Calculated properties

Calculations on CuAu-ordered GaCuS2 (P-4m2) with r²SCAN yield a cell volume per atom of 19 Å³ per atom. Experimentally, GaCuS2 (I-42d) has a volume of 18.75 Å³/atom (diffraction).
Calculations on mercury tin bromide (Hg2SnBr6) (P-1) with r2SCAN+rVV10 yield a cell volume per atom of 30 Å³ per atom.
Calculations on uranium aluminum carbide (UAl3C3) (P63/mmc) with r²SCAN yield a cell volume per atom of 13 Å³ per atom.
With r²SCAN, we obtain for lithium magnesium oxide (Li6MgO4) (P42/nmc) a cell volume per atom of 9 Å³ per atom.
With r²SCAN, we obtain for AlICl4 (C2/c) a cell volume per atom of 29 Å³ per atom.
With r²SCAN, we obtain for titanium cobalt arsenide (TiCoAs) (Pnma) a cell volume per atom of 13 Å³ per atom.
Calculations on ThOsP (I41md) with r²SCAN yield a cell volume per atom of 20 Å³ per atom.
With r²SCAN, we obtain for TaVH4 (P4/mmm) a cell volume per atom of 7 Å³ per atom.
With r²SCAN, we obtain for the La-Pt compound La3Pt4 (I-43d) (nonmagnetic calculation) a cell volume per atom of 24 Å³ per atom.
With r²SCAN, we obtain for the Ti-Pd-Cd compound TiPd5Cd2 (I4/mmm) a cell volume per atom of 16 Å³ per atom.
With r2SCAN+D4, we obtain for tetragonal HgAg2I4 a cell volume per atom of 37 Å³ per atom. Experiment gives it a volume of 36.01 Å³/atom (diffraction).
With r2SCAN+rVV10, we obtain for tin oxide (SnO) (P21/c) a cell volume per atom of 19 Å³ per atom. As measured, SnO (P4/nmm) has a volume of 18.13 Å³/atom (296 K, diffraction).